Crystal  Symmetry  System  Theory  Remark  Result  lab value
NdCr₄Al₈  I4/mmm  -  PBE  -  a-axis length 9.012 Å; c-axis length 5.062 Å  -
Na₂Zn₂CSe  P4mm  under uniaxial strain of +3% in the [110] direction  r2SCAN  -  electron effective mass 0.15 m0  -
high quartz (SiO₂)  -  (10-10) biaxial strain, ε = -2%  BKS (force field)  -  energy relative to the unstrained structure 8.022 meV per atom; avg. in-plane stress (+ = tension) -4.650 GPa  -
SnPtSe₄  P2/m  -  r2SCAN+D3(BJ)  -  shortest Sn–X distance (X in the first shell) 2.673 Å; largest Sn–ligand distance in the first coordination shell 2.706 Å  -
Pd₆GeSi₅  P4mm  -  AM05  -  calculated E_g 0.00 eV  -
ordered In₀.₅Ga₀.₅Se₀.₅Te₀.₅  P4/mmm  -  PBE  -  volume 26.6 Å^3/atom  -
L12 MnNi₃  -  -  PBEsol  -  density of electronic states g(E) within roughly 0.2 eV on either side of the Fermi level 1.025 states/eV per atom; ⟨v_F⟩ 2.383 10⁵ m/s; spin polarisation in the vicinity of the Fermi level -0.29 %; maximum local spin moment 3.138 μB  ordered moment 3.2 μB (for Mn, ordered alloy)
WP2  C2/m  +2% uniaxial strain along [001]  PBEsol  -  largest P–ligand distance in the first coordination shell 2.799 Å; mean transverse strain ε_trans -0.576 %  -
Si3CSn2  P3m1  at 2 GPa  PBEsol  -  density of electronic states g(E) within roughly 0.2 eV on either side of the Fermi level 0.347 states/eV per atom  -
CaCl₂  Fm-3m  (001) biaxial strain, ε = +2%  PBEsol  -  lowest zone-centre optic mode frequency (negative when imaginary) 142.6 cm-1; mean clamped-ion dielectric constant 3.173; long-wavelength refractive index n_∞ averaged over polarisation directions 1.781; optical birefringence (extraordinary minus ordinary) -0.003  unstrained CaCl2 (hydrophilite, Pnnm): refractive index 1.605 (at 589 nm)
CaTiMoO₆  P312  under uniaxial strain of +2% in the [0001] direction  r2SCAN  -  a-axis length 5.108 Å; c-axis length 5.100 Å; density ρ 4.033 g cm⁻³; average nearest-neighbor distance 1.975 Å; shortest Mo–X distance (X in the first shell) 1.916 Å; largest Mo–ligand distance in the first coordination shell 1.916 Å  -
BaCrAlO4  C2  -  PBE+U  -  a-axis length 9.148 Å; unit cell dimension b 5.333 Å; c-axis length 9.047 Å; β (conventional cell) 90.60 degrees  -
AuGa₃  Pm-3n  under 5 GPa pressure  PBEsol  -  volume 16.6 Å^3/atom  -
Nb₃RuN₄  P3m1  (0001) biaxial strain, ε = +1.5%  PBEsol  -  volume 10.6 Å^3/atom  -
HfV2GeO8  P-4m2  on the lattice of HfZr2GeO8  PBEsol  -  density of electronic states g(E) within roughly 0.4 eV on either side of the Fermi level 0.364 states/eV per atom; spin polarisation in the vicinity of the Fermi level 88.23 %; maximum local spin moment 0.973 μB  -
Hf₃Si₃N₈  P-6  -  PET-MAD-S 1.6+D3(BJ) (machine-learned potential)  -  volume 13.3 Å^3/atom  -
ZnSe  -  -  r2SCAN+D3(BJ)+SOC  -  volume 22.4 Å^3/atom  volume 22.76 Å³/atom (diffraction)
ReSeTe  P-6m2  -  r2SCAN+rVV10  -  magnetic moment 0.23 μB per atom  -
W₃Ni₂  I4/mmm  -  WC  -  calculated E_g 0.00 eV  -
MoAu7  Fm-3m  -  PET-OMat-S (machine-learned potential)  -  Hill-averaged shear modulus G_H 15.11 GPa; Hill Young's modulus E_H 43.65 GPa; C11 143.9 GPa; C12 123.6 GPa; C44 19.74 GPa; Hill-averaged Poisson ratio 0.444  -
L12 AlFe3  Pm-3m  -  MACE-MPA-0 (machine-learned potential)  without LO-TO splitting  highest phonon wavenumber at q = 0 (without LO–TO splitting) 311 cm-1  -
Fe₂CrMoO₈  C2/m  -  r2SCAN  -  magnetic moment 0.67 μB per atom  -
CoAuSn8  C222  -  PBE  -  volume 24.5 Å^3/atom  -
PbCuTe₂  P4/mmm  -  PBE  -  ΔE_f 0.05 eV atom⁻¹  -